{"compound": "bcc Ta", "lab value": "volume 18.06 Å³/atom (diffraction)", "method": "MACE-MPA-0 (machine-learned potential)", "volume [Å³/atom]": 18.3}
{"compound": "W2Mo2Se3Te5", "space_group": "Pm", "method": "r²SCAN+D3(BJ)", "shortest distance from Mo to its first shell of neighbours [Å]": 2.526, "longest distance from Mo to its first shell of neighbours [Å]": 2.859}
{"compound": "FeCo3", "space_group": "P-3m1", "system": "P-3m1 order with 25% unlike pairs", "method": "PBE", "volume [Å³/atom]": 11.1}
{"compound": "HfGa", "space_group": "P-6m2", "method": "PBE", "formation energy [eV/atom]": -0.25}
{"compound": "CdHg4ZnSe6", "space_group": "Cm", "system": "on the lattice of CdHg4ZnS6", "method": "PBEsol", "mean distance to the nearest neighbour [Å]": 2.463, "mean distance from the Se site to its 4 nearest neighbours [Å]": 2.567}
{"compound": "GaAlNP", "space_group": "Pmm2", "method": "PBE", "elastic Debye temperature [K]": 551.2}
{"compound": "HfZr2Ti2N5", "space_group": "R3m", "system": "+0.75% biaxial strain in the (0001) plane", "method": "PBE", "density of states within about 0.2 eV of the Fermi level [states/eV per atom]": 0.378}
{"compound": "Hf3VAlSi3", "space_group": "Pm", "system": "+1.2% uniaxial strain along [010]", "method": "PBEsol", "lattice constant a [Å]": 5.192, "lattice constant b [Å]": 3.765, "lattice constant c [Å]": 6.679, "density [g/cm³]": 8.877, "mean distance to the nearest neighbour [Å]": 2.545, "shortest distance from V to its first shell of neighbours [Å]": 2.551}